Calculated properties

| Formula | Space group | System | Theory | Remark | Result | experimental value |
|---|---|---|---|---|---|---|
| Ta2W3 | Fmmm | - | LAK | - | mean density of states in a window of roughly ±0.2 eV centred on E_F 0.589 states/eV per atom | - |
| NbSiC₂ | P4̄m2 | Pm order with 67% unlike pairs | DFT-PBE | doubtful | mean density of states in a window of roughly ±0.4 eV centred on E_F 0.587 states/eV per atom | - |
| Mg₃Y₁₆Ni₄Al | R3m | - | DFT-PBE | - | mean atomic volume 26.2 A^3/atom | - |
| Ta₃PbS₆ | P6₃/mcm | - | MACE-MPA-0 (machine-learned potential) | - | lowest optical-branch frequency at the BZ center (negative for an imaginary mode) 25.76 1/cm | - |
| rock salt SrSe | Fm3̄m | - | WC | - | m_e* 0.37 m0 | - |
| CaF2-type CoSi₂ | - | - | GFN1-xTB (tight binding) | - | Voigt–Reuss–Hill shear modulus 43.76 GPa; E_VRH 121.1 GPa; single-crystal elastic constant C11 217.0 GPa; single-crystal elastic constant C12 151.4 GPa; single-crystal elastic constant C44 53.06 GPa | Young's modulus = 160 GPa, C11 = 225 GPa (single crystal, 298 K, ultrasonic), C12 = 138 GPa (single crystal, 298 K, ultrasonic), C44 = 84 GPa (single crystal, 298 K, ultrasonic) |
| Al | I4/mmm | - | EAM (force field) | - | mean atomic volume 16.8 A^3/atom | Al (Fm-3m): volume = 16.41 Å³/atom (diffraction) |
| wurtzite AlAs | P6₃mc | - | DFT-PBE | - | lowest optical-branch frequency at the BZ center (negative for an imaginary mode) 70.79 1/cm | - |
| Ba₂SrTi₃O₉ | Cmmm | -2% biaxial strain in the (001) plane | DFT-PBEsol | - | theoretical lowest direct band-gap energy E_dir 1.901 eV | - |
| Hf3N2O3 | Cmcm | +1.5% uniaxial strain along [001] | MACE-MPA-0 (machine-learned potential) | - | strain energy E_s 2.216 meV per atom; tension-positive uniaxial stress 3.289 GPa | - |
| MoWS₄ | - | nanosheet | GFN1-xTB (tight binding) | without LO-TO splitting | highest optical phonon frequency at Γ 433 1/cm | - |
| TiSiC2 | R3m | +2% uniaxial strain along [0001], other dimensions held | TASK | - | theoretical E_gap 1.78 eV | - |